Computed values

* MoC in P63mc, no. 186: r²SCAN density of states within about 0.2 eV of the Fermi energy 0.388 states/eV per atom
* K2PbClF6 in Fm-3m, no. 225: GGA-PBEsol density of states within about 0.2 eV of the Fermi energy 0.804 states/eV per atom
* cubic antiperovskite Ni3GaN, on the lattice of Mn3GaN: r²SCAN density of states within about 0.2 eV of the Fermi energy 0.316 states/eV per atom, maximum spin magnetic moment on a single atom 0.000 μB
* KCu4As2 in R-3m, no. 166: GGA-PBEsol density of states within about 0.2 eV of the Fermi energy 0.285 states/eV per atom
* fcc Au: GGA-PBE density of states within about 0.2 eV of the Fermi energy 0.292 states/eV per atom, avg. Fermi velocity vF 13.25 10⁵ m/s, Hill shear modulus 18.91 GPa, isotropic Young's modulus in the Voigt–Reuss–Hill (VRH) scheme 54.31 GPa, elastic tensor component C11 155.6 GPa, elastic tensor component C12 133.6 GPa; vs observed: shear modulus = 28.2 GPa (polycrystal), Young's modulus = 78.5 GPa (fcc, hard-drawn metal), C11 = 192.9 GPa (single crystal), C12 = 162.98 GPa (single crystal, 296.5 K)
* PdNiV in P4/nmm: WC density of states within about 0.2 eV of the Fermi energy 1.028 states/eV per atom, spin polarisation near the Fermi level 26.86 %, maximum spin magnetic moment on a single atom 0.704 μB
* NbWGe2Si2 in Amm2: r²SCAN density of states within about 0.2 eV of the Fermi energy 0.252 states/eV per atom
* Na4In2SbAs in P4/mmm, no. 123: GGA-PBEsol (remark: doubtful) density of states within about 0.2 eV of the Fermi energy 0.480 states/eV per atom
* Pb4SiC3 in P3m1, no. 156, at 2 GPa: LDA density of states within about 0.2 eV of the Fermi energy 0.259 states/eV per atom
* Li6CS in P-6m2, no. 187, +3% biaxial strain in the (0001) plane: r²SCAN density of states within about 0.2 eV of the Fermi energy 0.082 states/eV per atom
* SbGaSe2Te in Cm, no. 8, +2.4% uniaxial strain along [001]: PBE+D3(BJ) density of states within about 0.2 eV of the Fermi energy 0.180 states/eV per atom, strain energy 2.424 meV atom⁻¹, uniaxial stress σ (positive in tension) 1.267 GPa
* NiFe2 in P-3m1, no. 164: GGA-PBEsol density of states within about 0.2 eV of the Fermi energy 1.026 states/eV per atom, avg. Fermi velocity vF 2.866 10⁵ m/s, spin polarisation near the Fermi level -38.40 %, maximum spin magnetic moment on a single atom 2.444 μB
* AlB2-type ErSi2, +2% uniaxial strain along [0001]: GGA-PBEsol (remark: doubtful) density of states within about 0.2 eV of the Fermi energy 1.968 states/eV per atom, avg. Fermi velocity vF 0.975 10⁵ m/s, strain energy -6.918 meV atom⁻¹
* CuInSn in Cm, no. 8: LDA density of states within about 0.2 eV of the Fermi energy 0.324 states/eV per atom, avg. Fermi velocity vF 11.35 10⁵ m/s
* Sr2SnRuO6 in P4/mmm, no. 123: LDA density of states within about 0.2 eV of the Fermi energy 0.416 states/eV per atom, maximum spin magnetic moment on a single atom 0.000 μB
* B32 LiGa: r²SCAN (remark: doubtful) density of states within about 0.2 eV of the Fermi energy 0.094 states/eV per atom
* ordered Si2.5Ge1.5C in I-4m2, no. 119, +1% biaxial strain in the (001) plane: GGA-PBE density of states within about 0.2 eV of the Fermi energy 0.108 states/eV per atom, strain energy 1.709 meV atom⁻¹, mean biaxial stress (tension positive) 1.744 GPa
* Hf4ZrCN4 in Imm2, -0.8% biaxial strain in the (001) plane: r²SCAN density of states within about 0.2 eV of the Fermi energy 0.274 states/eV per atom, strain energy 2.859 meV atom⁻¹, mean biaxial stress (tension positive) -4.719 GPa
* ThAu2 in P6/mmm, no. 191, at 6 GPa: GGA-PBEsol density of states within about 0.2 eV of the Fermi energy 0.592 states/eV per atom, avg. Fermi velocity vF 5.092 10⁵ m/s
* VReSe4 in P-6m2, on the lattice of MoReSe4: rev-vdW-DF2 density of states within about 0.2 eV of the Fermi energy 0.907 states/eV per atom, spin polarisation near the Fermi level -13.48 %, maximum spin magnetic moment on a single atom 0.406 μB
* CuBi2 in I4/mmm, no. 139, on the lattice of CuIn2: LDA density of states within about 0.2 eV of the Fermi energy 0.510 states/eV per atom, avg. Fermi velocity vF 9.928 10⁵ m/s
* Pt2Si in I4/mmm: GGA-PBEsol density of states within about 0.2 eV of the Fermi energy 0.249 states/eV per atom, avg. Fermi velocity vF 10.55 10⁵ m/s
* Ni in Fm-3m: GGA-PBEsol density of states within about 0.2 eV of the Fermi energy 1.663 states/eV per atom, avg. Fermi velocity vF 2.838 10⁵ m/s, spin polarisation near the Fermi level -79.33 %, Hill shear modulus 106.5 GPa, isotropic Young's modulus in the Voigt–Reuss–Hill (VRH) scheme 276.4 GPa, elastic tensor component C11 315.9 GPa; vs observed: shear modulus = 78 GPa (approximate), Young's modulus = 200 GPa (fcc, 298 K), C11 = 248.1 GPa (single crystal, 300 K)
* ThAu2Ge2 in P4/nmm, on the lattice of ThPt2Ge2: GGA-PBEsol (remark: doubtful) density of states within about 0.2 eV of the Fermi energy 0.301 states/eV per atom
* FeSi-type AlPt: LAK (remark: doubtful) density of states within about 0.2 eV of the Fermi energy 0.149 states/eV per atom
* Ni2GeSi in P21, -2.4% biaxial strain in the (001) plane: GGA-PBEsol density of states within about 0.2 eV of the Fermi energy 0.374 states/eV per atom, strain energy 6.115 meV atom⁻¹, mean biaxial stress (tension positive) -3.333 GPa
* RuNiGe4 in R-3m, no. 166, +2% biaxial strain in the (11-20) plane: r²SCAN density of states within about 0.2 eV of the Fermi energy 0.446 states/eV per atom
* Ga2NP in P3m1, -1% biaxial strain in the (0001) plane: GGA-PBEsol density of states within about 0.2 eV of the Fermi energy 0.086 states/eV per atom, strain energy 2.360 meV atom⁻¹, mean biaxial stress (tension positive) -2.412 GPa
* Hf2CN in R-3m, no. 166, +1.5% uniaxial strain along [0001]: revPBE density of states within about 0.2 eV of the Fermi energy 0.226 states/eV per atom
* HfTiVN3 in P3m1, no. 156, -0.8% biaxial strain in the (10-10) plane: AM05 density of states within about 0.2 eV of the Fermi energy 0.472 states/eV per atom, strain energy 2.268 meV atom⁻¹, mean biaxial stress (tension positive) -4.631 GPa
* AuGaTe2 in R3m, no. 160, on the lattice of AuInTe2: r²SCAN (remark: doubtful) density of states within about 0.2 eV of the Fermi energy 0.218 states/eV per atom
* WP in Fm-3m, no. 225, at 2.5 GPa: r²SCAN density of states within about 0.2 eV of the Fermi energy 1.038 states/eV per atom